DFT results

| Crystal | Space group | System | experimental value | Method | Shear modulus (Hill average) [GPa] | Young's modulus (Hill average) [GPa] | Elastic constant C11 [GPa] | Elastic constant C12 [GPa] | Elastic constant C44 [GPa] | Poisson's ratio (Hill average) |
|---|---|---|---|---|---|---|---|---|---|---|
| PbSe | Fm-3m | with the lattice vectors of PbS | unstrained PbSe (Fm-3m): shear modulus 25.3 GPa (300 K, from measured sound speeds, ultrasonic pulse-echo), C12 19.3 GPa (300 K), C44 15.9 GPa (300 K), Poisson's ratio 0.27 (polycrystal, PECS sintered); unstrained PbSe (clausthalite, Fm-3m): Young's modulus 66.9 GPa; unstrained PbSe (cubic, Fm-3m): C11 117.8 GPa (single crystal, 298 K) | DFT (PBE) | 33.17 | 86.27 | 182.3 | 16.96 | 16.03 | 0.300 |